Simulation summary

Calculations on Sr substituting for Ca in Ca2Al2O5 (space group Ima2) (1 in 8) with PBEsol+D3(BJ) yield a theoretical largest energy gap near the Fermi level of 3.533 eV and a theoretical highest occupied to lowest unoccupied eigenvalue gap of 3.533 eV.
Calculations on tellurium(001) surface (space group Pm-3m, cubic) (slab thickness = 6.5 Å) with DFT-PBEsol (remark: doubtful) yield a density of states within about 0.2 eV of the Fermi energy of 0.717 states/eV per atom.
Calculations on the (100) surface of CoPt8 (space group I4/mmm) (4.1 Å film) with PBEsol+SOC (remark: doubtful) yield a density of states within about 0.2 eV of the Fermi energy of 1.774 states/eV per atom, a largest local spin magnetic moment μ_spin of 1.974 μB and a highest atom-resolved orbital moment mL in absolute value of 0.072 μB.
With DFT-HSE06, we obtain for Rh at the Ga position (site 2 of 2) in monoclinic gallium(III) sulfide (substituted fraction x = 1/12) a theoretical highest occupied to lowest unoccupied eigenvalue gap of 1.188 eV, a M_tot per cell of 2 μB and a largest local spin magnetic moment μ_spin of 1.059 μB.
With SCAN, we obtain for NaBeP(11-20) surface (space group P-6m2, hexagonal) (slab thickness = 3.7 Å) an ionization potential of 3.36 eV.
Calculations on Ga at the Zn position in Y2CuZnAs2O2 (space group P-4m2, tetragonal) (substituted fraction x = 1/4) with DFT-HSE06 yield a substitution energy of -0.29 eV.
With DFT-r2SCAN, we obtain for the (100) surface of AlBN2 (space group P-4m2) (7.0 Å film) an ionization potential of 5.71 eV.
Calculations on a neutral Ca vacancy (site 2 of 2) in Ca3Pt4Ga4 (space group I-42m, tetragonal) (33-atom supercell, referenced to the pure elements) with DFT-PBEsol yield an E_form of 2.54 eV.
Calculations on Sb at the Ti position in Hf2TiSiO8 (space group I-4m2, tetragonal) (substituted fraction x = 1/4) with DFT-r2SCAN yield a substitution energy of 7.94 eV.
Calculations on Pt2Te (space group P6_3/mmc, hexagonal) with HISS yield a theoretical band gap Eg of 0.00 eV.
Calculations on Ca at the Ti position in karrooite (magnesium dititanate) (space group Cmcm, orthorhombic) (substituted fraction x = 1/12) with DFT-r2SCAN yield a M_tot per cell of 0.000 μB and a largest local spin magnetic moment μ_spin of 0.424 μB.
With DFT-r2SCAN, we obtain for Sb at the S position in Hg2ZnSTe2 (space group I-4m2, tetragonal) (substituted fraction x = 1/5) a substitution energy of 1.04 eV.
Calculations on the (11-20) surface of CuGeAsSe (space group R3m) (7.9 Å film) with DFT-r2SCAN yield an EA of 4.76 eV.
Calculations on Si at the Ti position in HfTi2N (space group Cmmm, orthorhombic) (substituted fraction x = 1/18) with WC (remark: doubtful: it includes the strain energy of another functional's geometry) yield a substitution energy of 1.45 eV.
With DFT-r2SCAN, we obtain for Ga at the Al position in rhombohedral BiAlO3 (space group R3c, rhombohedral) (substituted fraction x = 1/8) a lattice parameter a of 5.393 Å, a c lattice constant of 13.40 Å, an average distance from the dopant site to its 6 nearest neighbors of 1.982 Å and a ΔV_atom/V_atom of 1.107 %.
With DFT-r2SCAN, we obtain for Pd7GaAs2 (space group I4/mmm, tetragonal) a density of states within about 0.2 eV of the Fermi energy of 0.361 states/eV per atom.
With HSEsol, we obtain for Cd substituting for Tl in Li2Tl (space group Cmcm) (1 in 12) a density of states within about 0.4 eV of the Fermi energy of 0.254 states/eV per atom.
Calculations on neutral antisite Te on the Bi sublattice in Y4BiTe3 (space group Cmmm, orthorhombic) (32-atom simulation cell) with DFT-HSE06 yield a density of states within about 0.4 eV of the Fermi energy of 0.466 states/eV per atom.
Calculations on a (11-20) film of YHfP2 (around 8 Å in thickness, indices relative to the ordered structure's axes, outermost Y exchanged for Lu) with DFT-HSE06 yield a theoretical band gap Eg of 0.00 eV.
Calculations on a neutral F vacancy (site 1 of 2) in Li2PtF6 (space group P42/mnm) (36-atom cell) with DFT-r2SCAN yield a M_tot per cell of 1 μB and a largest local spin magnetic moment μ_spin of 0.499 μB.
Calculations on Ga3Al3N5P (space group Cm, monoclinic) with DFT (LDA) yield a theoretical highest occupied to lowest unoccupied eigenvalue gap of 0.000 eV.
With EV93, we obtain for Cu at the Fe position in Mn3FeP2 (space group Pm, monoclinic) (substituted fraction x = 1/4) (remark: doubtful) a density of states within about 0.4 eV of the Fermi energy of 0.742 states/eV per atom, a spin polarization around the Fermi energy of 0.10 %, a M_tot per cell of 1.492 μB and a largest local spin magnetic moment μ_spin of 3.274 μB.
Calculations on CaLaCo4As4(101) surface (space group P4/mmm, tetragonal) (slab thickness = 7.4 Å) with DFT-r2SCAN (remark: doubtful: the cells may be in different spin or electronic states, so their differences needn't come from the stated change) yield a largest local spin magnetic moment μ_spin of 1.414 μB.
With DFT (LDA), we obtain for GaAl2N2As (space group P3m1) a density of states within about 0.4 eV of the Fermi energy of 0.136 states/eV per atom.
With DFT-r2SCAN, we obtain for neutral antisite Rh on the Si sublattice in Y2Rh3Si (space group R-3m, rhombohedral) (24-atom simulation cell) a mean radial displacement of the defect's first coordination shell (positive outward) of 0.105 Å and a maximum host-atom displacement Δr_max of 0.147 Å.
With DFT-r2SCAN, we obtain for Mg at the Zn position (6-fold site) in ScZn2 (space group P6_3/mmc, hexagonal) (substituted fraction x = 1/24) a substitution energy of 0.71 eV.
Calculations on a (100) film of CsBi2F7 (about 7 Å thick (on the ordered crystal's own axes), with Br for the outermost F) with DFT-PBEsol yield an EA of 3.83 eV.
With DFT-HSE06, we obtain for a neutral P vacancy (site 1 of 4) in Al6NP4As (space group Pm, monoclinic) (24-atom simulation cell) a theoretical highest occupied to lowest unoccupied eigenvalue gap of 0.000 eV.
With SOGGA, we obtain for neutral antisite Cu on the Co sublattice in Ru2CoCu (space group P-6m2, hexagonal) (36-atom simulation cell) a density of states within about 0.4 eV of the Fermi energy of 1.142 states/eV per atom, a spin polarization around the Fermi energy of 8.11 % and a largest local spin magnetic moment μ_spin of 0.875 μB.
Calculations on scheelite-type cesium pertechnetate with DFT-PBEsol yield a theoretical Eg^dir of 3.727 eV.
Calculations on TaPd3 (space group P6_3/mmc, hexagonal) with EAM (force field) yield an average volume per atom of 15.7 Å³ per atom. When TaPd3 (I4/mmm) is measured, the volume is 15.01 Å³/atom (diffraction).
Calculations on Ni at the Co position in Ru3CoRh2Al6 (space group Cmmm, orthorhombic) (substituted fraction x = 1/4) with SOGGA yield a density of states within about 0.4 eV of the Fermi energy of 0.486 states/eV per atom.